Compound, Symmetry, System, Theory, Remark, Result, measured
Sn4S5Se3, Cm, "(100) in-plane biaxial strain of -4.5%, no out-of-plane cell relaxation", DFT (PBEsol), -, strain energy 32.70 meV atom⁻¹; average in-plane stress (tensile positive) -5.228 GPa, -
TaNbC2, P-6m2, on the lattice of TaNbN2, vdW-DF2, -, DOS within ~0.2 eV of E_F 0.771 states/eV per atom, -
HfNBr, -, 2D form, DFT-LDA, -, average in-plane Young's modulus of the sheet 147.5 N/m, -
NaInBr4, P3m1, -, DFT-LDA, -, E_form -1.14 eV per atom, -
GaAlO3, R3c, +1.2% (0001) biaxial strain, DFT-LDA, -, CBM effective mass 0.34 m₀, -
MgCaS2, P4/mmm, -, GW (G₀W₀@LDA), -, calculated bandgap energy 3.61 eV, -
GaInS2, P-3m1, +1.5% (0001) biaxial strain, PBE+D3(BJ), -, unit-cell edge length a 3.779 angstrom; length of lattice vector c 15.73 angstrom; crystallographic density D_x 4.245 g/cm3; average nearest-neighbor distance ⟨d_NN⟩ 2.456 angstrom; shortest center-to-vertex distance in the Ga coordination polyhedron 2.403 angstrom; longest Ga bond length in the first coordination shell 2.629 angstrom, -
Ti2Zr3HfN6, Amm2, -, TPSS, -, DOS within ~0.4 eV of E_F 0.363 states/eV per atom, -
MoW2Nb, Pm, at 4 GPa, DFT (r2SCAN), -, longest Mo bond length in the first coordination shell 2.778 angstrom; volume change -1.422 %, -
Pb2SnGeF8, P4mm, -, MS2, -, "calculated direct gap E_g,dir 3.514 eV", -
LuNi2B2C, I4/mmm, -, DFT (PBE), -, unit-cell edge length a 3.471 angstrom; length of lattice vector c 10.55 angstrom; crystallographic density D_x 8.513 g/cm3; average nearest-neighbor distance ⟨d_NN⟩ 1.849 angstrom; shortest center-to-vertex distance in the C coordination polyhedron 1.492 angstrom; longest C bond length in the first coordination shell 1.492 angstrom, "a = 3.464, c = 10.631 Å (diffraction)"
TiZrO4, I-4m2, +0.8% (001) biaxial strain, PET-OMAD-S (machine-learned potential), -, strain energy 1.359 meV atom⁻¹; average in-plane stress (tensile positive) 2.141 GPa, -
ZnHgSe2, P3m1, -, r2SCAN0, -, calculated bandgap energy 1.58 eV, -
NbMoCo6, P-6m2, "-3.6% uniaxial strain along [11-20], other dimensions held", PET-OMat-S (machine-learned potential), -, strain energy 20.57 meV atom⁻¹; uniaxial tensile stress (negative in compression) -16.46 GPa, -
CuNi2, Fm-3m, at 20 GPa, optB88-vdW, -, DOS within ~0.2 eV of E_F 1.605 states/eV per atom; ⟨v_F⟩ 1.436 10⁵ m/s; spin polarization around the Fermi energy -79.26 %; maximum atom-resolved spin moment 0.417 μB, -
WNbS4, P-6m2, -, DFT (PBEsol), doubtful: it includes the strain energy of another functional's geometry, E_form -1.02 eV per atom, -